Simulation summary

crystal & space group & system & functional & remark & result & experiment \\
\hline
Zr$_{6}$SnBi$_{2}$ & P$\bar{6}$2m & - & r2SCAN & - & average volume per atom 23.7 Å3/atom & - \\
titanium & P6/mmm & [11$\bar{2}$0], [1$\bar{1}$00] shear strain component = +1.2% & HSEsol & - & calculated band-gap energy 0.00 eV & unstrained Ti (P63/mmc): band gap 0 eV (a metal, no gap) \\
Hf3CrAl2C2 & P3m1 & - & PBEsol+DMFT & - & largest local d moment surviving at long times in the paramagnet 0.666 Bohr magnetons; largest instantaneous d-shell moment m$_{inst}$ 2.099 Bohr magnetons; QP mass enhancement 1.359 & - \\
HfSn$_{3}$S$_{7}$Se & R3m & -2.4% biaxial (0001) strain at constant perpendicular cell length & HSE06 & - & avg. NN distance r$_{NN}$ 2.554 angstrom; min. S–1NN distance 2.536 angstrom; largest S–ligand distance in the first coordination shell 2.559 angstrom & - \\
CsRb$_{3}$Cu$_{2}$Sn$_{2}$ & Pm & under biaxial strain of -0.5% in the (010) plane & HSE06 & - & calculated band-gap energy 0.00 eV & - \\
RuF₂I₂ & Cmmm & - & rVV10 & not the ground state & K$_{0}$ 34 GPa & - \\
Ca$_{2}$ZnO$_{3}$ & P$\bar{3}$m1 & - & SevenNet-0+D3(BJ) (machine-learned potential) & - & elastic stiffness c44 46.37 GPa; polycrystalline Poisson's ratio ν (Hill average) 0.365; polycrystalline P-wave velocity 6.347 km s⁻¹; transverse sound velocity v$_{t}$ of the polycrystalline aggregate 2.924 km s⁻¹; Debye characteristic temperature from elastic data 425.0 K & - \\
NaSrSb & P63/mmc & +1% uniaxial strain along [1-100], other dimensions held & HSE06 & - & calculated lowest direct band-gap energy E$_{dir}$ 0.224 eV; total energy per atom referenced to zero strain 0.267 meV/atom; uniaxial stress (+ tensile, − compressive) 0.430 GPa & - \\